Computed values

DFT-PBEsol predicts that LaAgOSe (space group P4/nmm, no. 129) (-2% uniaxial strain along [001]) (remark: without LO-TO splitting) has a highest phonon wavenumber at q = 0 (without LO–TO splitting) of 423 cm⁻¹.
PET-OMat-S (machine-learned potential) predicts that ordered In$_{0.2}$Ga$_{0.2}$Al$_{0.6}$N (space group Imm2, no. 44) (remark: without LO-TO splitting) has a highest phonon wavenumber at q = 0 (without LO–TO splitting) of 767 cm⁻¹.
DFT (r2SCAN) gives Y3CuSnS7 (space group P63) (+3% biaxial strain in the (0001) plane) (remark: without LO-TO splitting) a highest phonon wavenumber at q = 0 (without LO–TO splitting) of 401 cm⁻¹.
PBEsol+D3(BJ)-ATM gives YNbO$_4$ (yttrium orthoniobate) (space group F$\bar{4}$3m, no. 216) (remark: without LO-TO splitting) a highest phonon wavenumber at q = 0 (without LO–TO splitting) of 956 cm⁻¹. When YNbO4 (M fergusonite (monoclinic), C2/c) is measured, the highest zone-centre phonon is 815 cm⁻¹ (powder, Raman-active modes only, Raman spectroscopy).
DFT (r2SCAN) predicts that BaCa2Zn2 (space group Cmmm) (remark: without LO-TO splitting) has a highest phonon wavenumber at q = 0 (without LO–TO splitting) of 172 cm⁻¹.
GFN1-xTB (tight binding) gives Ga$_5$NAs$_4$ (space group I$\bar{4}$, no. 82) (remark: without LO-TO splitting) a highest phonon wavenumber at q = 0 (without LO–TO splitting) of 343 cm⁻¹.
DFT-PBEsol predicts that B2 CoHf (space group Pm-3m) (remark: not the ground state; without LO-TO splitting) has a highest phonon wavenumber at q = 0 (without LO–TO splitting) of 173 cm⁻¹.
hybrid DFT (HSE06) predicts that Cu3Au-type TiPt$_3$ (remark: without LO-TO splitting) has a highest phonon wavenumber at q = 0 (without LO–TO splitting) of 174 cm⁻¹.
DFT (r2SCAN) predicts that CuAu-ordered copper indium disulfide (remark: without LO-TO splitting) has a highest phonon wavenumber at q = 0 (without LO–TO splitting) of 306 cm⁻¹. Experimentally, CuInS2 (I-42d) has a highest zone-centre phonon of 328 cm⁻¹ (infrared spectroscopy).
DFT-PBEsol gives ordered Hg$_{0.8}$Zn$_{0.2}$S$_{0.6}$Se$_{0.4}$ (space group R3m, no. 160) (on the lattice of Cd4ZnS3Se2) (remark: without LO-TO splitting) a highest phonon wavenumber at q = 0 (without LO–TO splitting) of 317 cm⁻¹.
GAM gives Ba$_2$CuSeO$_6$ (space group Fm$\bar{3}$m, no. 225) (remark: without LO-TO splitting) a highest phonon wavenumber at q = 0 (without LO–TO splitting) of 528 cm⁻¹.
hybrid DFT (HSE06) gives MnP-type PdSi (space group Pnma) (-2.4% biaxial strain in the (100) plane) (remark: without LO-TO splitting) a highest phonon wavenumber at q = 0 (without LO–TO splitting) of 404 cm⁻¹.